DFT results

crystal & space group & case & method & remark & result & measured \\
\hline
4H-Ge & P63/mmc & - & vdW-DF-cx & - & atomic volume 24 Å³ per atom & Ge (Fd-3m): volume 22.63 Å³/atom (298 K, diffraction) \\
Ag1 P2 Ta1 & #166 & at 2.5 GPa & DFT (PBEsol) & - & Fermi velocity averaged over the Fermi surface 4.015 10⁵ m/s & - \\
boron phosphide & - & freestanding sheet & DFT (PBE) & - & EA 4.4 eV & - \\
ordered Al0.25In0.75P & #215 & -1% uniaxial strain along [110] & DFT (PBEsol) & - & effective mass of electrons 0.11 m0 & - \\
zinc germanium nitride & #160 & - & PET-MAD-S 1.6+D3(BJ) (machine-learned potential) & without LO-TO splitting & highest phonon wavenumber at q = 0 (without LO–TO splitting) 809 cm⁻¹ & ZnGeN2 (Pna21): highest zone-centre phonon 785.9 cm⁻¹ (single crystal, polarized micro-Raman) \\
rock-salt zirconium carbide & #225 & at 15 GPa & DFT (PBE) & - & near-Fermi-level density of states (DOS, window half-width ≈ 0.2 eV) 0.147 states/eV per atom & - \\
cubic tantalum carbide & - & - & DFT (PBE) & - & bulk modulus B 329 GPa & bulk modulus 344 GPa (room-temperature experiment of Brown et al. 1966) \\
ordered W0.5Mo0.5Te2 & #187 & +3% biaxial strain in the (0001) plane & rev-vdW-DF2 & - & cell length a 3.641 Å; c 13.88 Å; volumetric mass density 8.234 g/cm^3; nearest-neighbor distance averaged over all atoms 2.755 Å; shortest W nearest-neighbour distance 2.756 Å; maximum first-shell bond length around tungsten 2.756 Å & - \\
KLaO2 & R-3m & - & DFT (PBEsol) & - & theoretical minimum direct band gap 3.749 eV & - \\
Ge2 Si1 & #225 & - & DFT-LDA & - & near-Fermi-level density of states (DOS, window half-width ≈ 0.2 eV) 0.485 states/eV per atom; Fermi velocity averaged over the Fermi surface 11.95 10⁵ m/s & - \\
B1 erbium monosulfide & - & +1.2% uniaxial strain along [001] & WC & not the ground state & net spin moment 1.1 μB/atom & - \\
Te & Pm-3m & +2% biaxial strain in the (001) plane, other dimensions held & DFT-LDA & - & near-Fermi-level density of states (DOS, window half-width ≈ 0.2 eV) 0.573 states/eV per atom; Fermi velocity averaged over the Fermi surface 15.33 10⁵ m/s; average in-plane stress (σxx + σyy)/2 (tensile > 0) 2.629 GPa & - \\
C1 Cr1 N3 Ti3 & #8 & -3% uniaxial strain along [001] & CHGNet 0.3.0 (machine-learned potential) & - & strain-induced change in total energy 4.658 meV/atom; σ_uniaxial (tensile > 0) -5.257 GPa & - \\
Bi3 Sb1 Se1 Te5 & #8 & +1% biaxial strain in the (100) plane & PET-OMat-S+D3(BJ) (machine-learned potential) & - & strain-induced change in total energy 0.975 meV/atom; average in-plane stress (σxx + σyy)/2 (tensile > 0) 0.496 GPa & - \\
Ge3 Ni2 Pd2 Si1 & #6 & - & LAK & - & near-Fermi-level density of states (DOS, window half-width ≈ 0.2 eV) 0.341 states/eV per atom & - \\
PtNiSn & P63/mmc & at 10 GPa & DFT (PBEsol) & - & atomic volume 14 Å³ per atom & - \\
PtNi3Si2 & P-3m1 & - & DFT (PBE) & - & cell length a 3.961 Å; c 5.265 Å; volumetric mass density 9.922 g/cm^3; nearest-neighbor distance averaged over all atoms 2.394 Å & - \\
ordered Ge0.5Si0.5O2 & #216 & - & DFT (PBE) & without LO-TO splitting & highest phonon wavenumber at q = 0 (without LO–TO splitting) 1122 cm⁻¹ & - \\
Ge3SnTi2O9 & P4/mmm & - & DFT (PBEsol) & - & effective mass of electrons 0.28 m0 & - \\
corundum-type Mg4Ta2O9 & - & -1.5% biaxial strain in the (11-20) plane & PET-OMat-S (machine-learned potential) & - & strain-induced change in total energy 4.397 meV/atom; average in-plane stress (σxx + σyy)/2 (tensile > 0) -4.437 GPa & - \\
ordered CdS0.5Te0.5 & #156 & - & PET-OMAD-S (machine-learned potential) & - & atomic volume 29 Å³ per atom & - \\
Mo2 S4 Se1 Te1 W1 & - & freestanding sheet, -1.5% biaxial strain in its plane & LAK & doubtful & ionization energy 5.2 eV & - \\
Be3Cd2Zn2Se7 & R3m & - & MACE-MPA-0+D3(BJ) (machine-learned potential) & - & GH 25.15 GPa; E_VRH 66.78 GPa; single-crystal elastic constant C11 98.49 GPa; single-crystal elastic constant C12 44.96 GPa; single-crystal elastic constant C13 40.95 GPa; single-crystal elastic constant C33 134.8 GPa & - \\
ordered AlP0.8As0.2 & #160 & - & SevenNet-l3i5+D3(BJ) (machine-learned potential) & - & atomic volume 21 Å³ per atom & - \\
Al4 Co1 Ir2 Ni1 & #107 & - & r2SCAN+rVV10 & - & near-Fermi-level density of states (DOS, window half-width ≈ 0.2 eV) 0.345 states/eV per atom & - \\
TaVN2 & Cm & - & MACE-MPA-0 (machine-learned potential) & doubtful: it relaxed to a cell whose proportions differ from the given one's by over 8% & atomic volume 11 Å³ per atom & - \\
ordered GaP0.75Sb0.25 & #8 & - & DFT-LDA & - & theoretical minimum direct band gap 0.235 eV & - \\
Ba3TiO5 & I4/mcm & - & DFT (PBE) & - & ΔEf -2.9 eV per atom & - \\
C1 Hf2 N3 Ti2 & #160 & - & DFT (PBE) & - & near-Fermi-level density of states (DOS, window half-width ≈ 0.2 eV) 0.364 states/eV per atom & - \\
Al1 Ga2 N3 & #156 & - & DFT-LDA & - & atomic volume 11 Å³ per atom & - \\
Mo2SbS2 & P21/m & - & DFT (PBE) & - & shortest Mo nearest-neighbour distance 2.359 Å; maximum first-shell bond length around molybdenum 2.907 Å & - \\
Be2 Ge2 Pb1 & #129 & +4.5% uniaxial strain along [100], other dimensions held & DFT-LDA & doubtful: the k-mesh, or the interpolation on it, may be too coarse & near-Fermi-level density of states (DOS, window half-width ≈ 0.2 eV) 0.250 states/eV per atom & - \\